crystal; symmetry; case; functional; remark; highest zone-center phonon frequency [cm-1]; experiment
AlLu; Pm-3m; +1.6% uniaxial deformation along [001], cell otherwise fixed; DFT (r2SCAN); without LO-TO splitting; 237; -
AlGa3As2Sb2; Pmm2; -; DFT (LDA); without LO-TO splitting; 358; -
Cs2SeI4; I4/mmm; (001) plane strained biaxially by -2.4%; CHGNet 0.3.0+D3(BJ) (machine-learned potential); without LO-TO splitting; 148; -
ZrAl2CaO6; R3; -; DFT-PBEsol; without LO-TO splitting; 735; -
B2 ZnMn; -; -; HISS; without LO-TO splitting; 201; -
InRuLi2; F-43m; -; hybrid DFT (HSE06); without LO-TO splitting; 388; -
In2B2AsSb3; P-4m2; -; HSEsol; without LO-TO splitting; 550; -
RuZrTe; F-43m; -; WC; without LO-TO splitting; 215; -
Pb2Zn4S5Se; R3m; -; DFT-PBEsol; without LO-TO splitting; 325; -
1T-PdSe2; -; [0001]–[1-100] shear strain: +1.5%; DFT (LDA); without LO-TO splitting; 233; unstrained PdSe2 (orthorhombic puckered pentagonal layered, Pbca): highest zone-centre phonon = 271.5 cm⁻¹ (300 K, Raman)
Ga3InTe2S2; P3m1; -; PET-OMat-S+D3(BJ) (machine-learned potential); without LO-TO splitting; 295; -
PtTe; R-3m; -; optB88-vdW; without LO-TO splitting; 165; PtTe (R-3m): highest zone-centre phonon = 185.1 cm⁻¹ (film, Raman)
Si3Ge7; R3m; (0001) plane strained biaxially by -1%; DFT-PBEsol; without LO-TO splitting; 479; -
Al2MnV; F-43m; -2% uniaxial deformation along [110]; DFT (r2SCAN); without LO-TO splitting; 437; -
Ca2BaPAs; P4mm; -; DFT-PBEsol; without LO-TO splitting; 322; -
Ga3AlN3As; Cm; constrained to the AlGa3N3P lattice; SevenNet-0 (machine-learned potential); without LO-TO splitting; 578; -
AlIrRuTa; Pmmm; -; DFT-PBEsol; without LO-TO splitting; 315; -
GaBNAs; P-6m2; -; SevenNet-0+D3(BJ) (machine-learned potential); "doubtful: it relaxed to a cell whose proportions differ from the given one's by over 8%; without LO-TO splitting"; 730; -
Al6InSb3As4; C2/m; at 2 gigapascals; MACE-MPA-0 (machine-learned potential); without LO-TO splitting; 248; -
Pt2Nb3V3; Pmm2; -; MACE-MPA-0 (machine-learned potential); without LO-TO splitting; 269; -
GaScMgS4; Imma; -; PET-OMAD-S (machine-learned potential); without LO-TO splitting; 379; -
Hf4ZrS9Te; P3m1; -1.5% uniaxial strain along [11-20]; r2SCAN+D3(BJ); without LO-TO splitting; 355; -
Sn2ZrSe6; R-3; -; HSE06+D3(BJ); without LO-TO splitting; 263; -
W3Ti; P4/mmm; -; HISS; without LO-TO splitting; 326; -